formula & symmetry & case & method & remark & electronic permittivity & experiment \\
\hline
hexagonal lithium iodate & - & on the r2SCAN+rVV10 structure & DFT (r2SCAN) & - & 3.58 & electronic permittivity = 3.06 (along c, measured optical dielectric tensor) \\
beta-gallium monosulfide & - & - & HSE06+D3 & - & 5.89 & electronic permittivity = 6.7 (hexagonal, in the basal plane) \\
h-yttrium indate & - & on the r2SCAN+D4 structure & DFT (r2SCAN) & - & 4.05 & - \\
SrGa2O4 (strontium gallate) & P21/c, #14 & - & r²SCAN0 & - & 2.91 & - \\
BaSi2O5 (barium disilicate) & Pnma, #62 & - & DFT (LDA) & - & 2.84 & - \\
wurtzite beryllium monoxide & P63mc, #186 & on the r2SCAN structure & r²SCAN with independent particles and r²SCAN's gap & - & 2.93 & electronic permittivity = 2.95 (square of refractive index) \\
rock-salt KBr & Fm-3m & - & r²SCAN0 & - & 2.37 & electronic permittivity = 2.39 (298 K) \\
sillenite-type Bi12GeO20 & - & - & r²SCAN0 & - & 5.04 & - \\
LiFePO4 (lithium iron(II) phosphate) & Pnma, #62 & on the r2SCAN+U structure & r²SCAN+U with independent particles and r²SCAN+U's gap & - & 3.02 & - \\
calciotantite (CaTa4O11) & - & - & DFT-PBEsol & - & 5.18 & - \\
cubic strontium titanium trioxide & Pm-3m, #221 & - & r²SCAN+D3 & - & 5.62 & electronic permittivity = 6.1 (from refractive index squared) \\
MgGa2S4 (magnesium gallium sulfide) & C2/c, #15 & - & PBE0 & - & 4.93 & - \\
hedenbergite (CaFeSi2O6) & - & - & PBEsol+U & on the crystal relaxed again in that, with a U of 3.5 eV on Fe & 3.36 & - \\
cadmium tin diphosphide chalcopyrite & - & on the r2SCAN+rVV10 structure & r²SCAN+rVV10 with independent particles and G0W0's gap & - & 10.1 & electronic permittivity = 10 (chalcopyrite) \\
α-cuprous azide & - & - & DFT-PBE & - & 3.69 & - \\
Ca2Mg5Si8O22(OH)2 & C2/m, #12 & - & RPBE & - & 2.69 & - \\
baghdadite (Ca3ZrSi2O9) & - & - & BLYP & - & 3.23 & - \\
Ca2InNbO6 & P21/c, #14 & - & DFT (LDA) & - & 4.81 & - \\
orthorhombic germanium(II) sulfide & Pnma, #62 & - & r²SCANh & - & 8.64 & electronic permittivity = 14.8 (along c) \\
chalcopyrite cadmium germanium diphosphide & I-42d, #122 & on the r2SCAN structure & r²SCAN with independent particles and HSE06's gap & - & 10.1 & electronic permittivity = 9.85 (chalcopyrite) \\
xenotime terbium(III) phosphate & - & - & DFT (r2SCAN) & - & 3.14 & - \\
orthorhombic caesium lead bromide & - & on the r2SCAN+rVV10 structure & DFT (r2SCAN) & - & 4.09 & - \\
TlCl & Pm-3m & - & DFT-PBE & - & 5.05 & electronic permittivity = 5.1 (table mostly at 300 K) \\
scheelite-type sodium metaperiodate & I41/a, #88 & - & DFT-PBE & - & 3.08 & - \\